Simulation summary

compound & symmetry & system & observed & method & remark & result \\
\hline
C10H6S2 & P-1 & under 3 GPa & - & HSE06+D3(BJ) & - & theoretical lowest direct bandgap 2.789 eV \\
strontium copper selenide (SrCuSe2) & Cmcm & - & - & r²SCAN & - & volumetric mass density 4.878 g/cm^3; average nearest-neighbor distance 2.542 Å; unit-cell edge length a 4.300 Å; unit-cell parameter b 20.36 Å; lattice parameter c 4.806 Å; average distance from the Se site to the atoms in its nearest-neighbour shell 2.390 Å \\
Au-Sn compound AuSn & R-3m & - & AuSn (P63/mmc): volume = 22.35 Å³/atom (diffraction) & GGA-PBEsol & - & V/N 22 A^3/atom \\
Bi3S3Se2 & I4/mmm & - & - & DFT-LDA & doubtful: this method may have relaxed the cell to another structure than the given one & near-Fermi-level density of states (DOS, window half-width ≈ 0.4 eV) 0.418 states/eV per atom \\
Ir-Ni-Pt-Al compound IrNi3Pt6Al2 & P3m1 & - & - & AM05 & doubtful: it includes the strain energy of another functional's geometry & ΔHf -0.2 eV per atom \\
V-Pd-Au compound VPd4Au3 & Fmmm & -1% biaxial strain parallel to (001) & - & PET-OMat-S (machine-learned potential) & - & V/N 16 A^3/atom \\
FeCaSrRaO6 & F-43m & - & - & HSE & - & theoretical electronic band gap 0.0 eV \\
MgBeMn4Se6 & P3m1 & - & - & SevenNet-0 (machine-learned potential) & - & bulk modulus K 49 GPa \\
α-Zn3P2 & P4_2/nmc & -1.2% uniaxial deformation along [001] & unstrained Zn3P2 (P42/nmc): band gap = 1.5 eV (300 K, direct) & r²SCAN & - & theoretical lowest direct bandgap 0.626 eV \\
LiO2Cl & Cmcm & - & - & DFT-LDA & doubtful: it includes the strain energy of another functional's geometry & ΔHf -1.0 eV per atom \\
V-Rh compound V7Rh & Im-3m & - & - & DFT-LDA & - & Poisson's ratio (Voigt–Reuss–Hill average) 0.400 \\
zirconium nickel germanide (ZrNiGe) & P4/nmm & - & - & MACE-MPA-0 (machine-learned potential) & - & V/N 16 A^3/atom \\
GaAlLi2K4P4 & I222 & +0.75% biaxial strain parallel to (001) & - & r²SCAN & - & theoretical electronic band gap 2.0 eV \\
Hf-Mn-Co-Rh compound HfMnCoRh & F-43m & - & - & LAK & doubtful: it includes the strain energy of another functional's geometry & ΔHf -0.6 eV per atom \\
TiPtAl2 & P4/mmm & - & - & PET-OMat-S (machine-learned potential) & - & bulk modulus K 131 GPa \\
TiNb2Al & P42/mmc & on the lattice of TiNb2Sn & - & HISS & - & near-Fermi-level density of states (DOS, window half-width ≈ 0.2 eV) 0.998 states/eV per atom \\